Calculated properties

Ni3Si [Pm-3m] by RPA on RPBE's orbitals, for r2SCAN's lowest face => RPA surface energy 2.34 J/m²
Sr4Se3 [R-3m] by r2SCAN+rVV10 => net magnetic moment μ 0.00 μ_B/atom
ε-Bi2O3 (1 1 0) surface [Pccn], on: anion by DFT (r2SCAN) => ΔE_H* (anion site) 0.56 eV
ordered Mg0.9375Cd0.0625B9N [R3m] by DFT (r2SCAN) => average volume per atom 7.9 Å3/atom
ordered Mg0.5Hg0.5S (1 0 1) surface [I-42d] by DFT (r2SCAN) => specific surface energy 0.54 J/m²
Ca2ZnS3 [Cc] by hybrid DFT (HSE06) => calculated minimum vertical gap between the valence and conduction bands 3.68 eV
CaLaMgTaO6 [Pc] by DFT (r2SCAN) => theoretical density 6.48 g/cc, energy relative to competing phases -22 meV/atom, cohesive energy 6.66 eV atom⁻¹
Ta4MoC4 (0 0 1) surface [I4/m], sites: 1 by RPA, on RPBE's structures => adsorption energy ΔE_ads of H at the random-phase approximation (RPA) level -0.43 eV
MgZr8 (0 1 0) surface [Cmcm] by DFT (r2SCAN) => specific surface energy 1.64 J/m²
Ga2VO4 [Imma] by r2SCAN+U => net magnetic moment μ 0.00 μ_B/atom
AgCdAlS3 [Cm] by r2SCAN+rVV10 => bulk modulus B 68 GPa
Bi4Rh3IrS4 [R3] by hybrid DFT (HSE06) => calculated band gap 0.80 eV
orthorhombic MgSiN2 [Pna21] by the study of doping limits (r2SCAN+rVV10, against HSE06's band edges) => E_C − E_F at the n-type doping limit 0.84 eV, p-type doping limit above the VBM 0.64 eV, higher of the two doping limits, each measured into the gap from its band edge 0.84 eV
Be2PbSnP4 [I-4] by DFT (r2SCAN) => theoretical density 4.76 g/cc, energy relative to competing phases 104 meV/atom, cohesive energy 3.60 eV atom⁻¹
Sc4BiSe2 (0 1 1) surface [Cmcm] by DFT (r2SCAN) => specific surface energy 0.88 J/m²
Gd7BiNb8O32 [C2] by DFT (r2SCAN) => average volume per atom 12.8 Å3/atom
BaRh3Si2 [Imma], (010) surface by DFT (r2SCAN) => workfunction 2.36 eV
BiTaO4 [Pnna] by hybrid DFT (HSE06) => calculated minimum vertical gap between the valence and conduction bands 4.49 eV, calculated band-gap energy (incl. SOC) 4.18 eV [measured: BiTaO4 (P-1): band gap = 3.06 eV (powder, UV-vis diffuse reflectance)]
Mg4V2O9 (0001) surface [P-3c1] by r2SCAN+U => E_ads (H2O, metal/metalloid ion site) -1.22 eV, E_ads (CO, metal/metalloid ion site) -0.55 eV, E_ads(CO) − E_ads(H2O) on a metal or metalloid ion 0.67 eV
MgSnF4 [C2] by HSE06+D3 => average volume per atom 13.9 Å3/atom
Hf3PbN (0 1 0) surface [Cmcm] by the study of adsorption in BEEF-vdW (on RPBE's structures) => BEEF-vdW ensemble uncertainty in the O adsorption energy 0.34 eV
Sr2Rh2Sb (2 0 -1) surface [C2/c] by DFT (r2SCAN) => workfunction 3.03 eV
Y5Sb4Te [Immm] by DFT (r2SCAN) => theoretical density 5.90 g/cc, energy relative to competing phases 4 meV/atom, cohesive energy 4.77 eV atom⁻¹, density of states at the Fermi energy 0.21 per eV per atom
CaBi2O6 (2-1-12) surface [P-31m] by DFT (r2SCAN) => specific surface energy 0.83 J/m²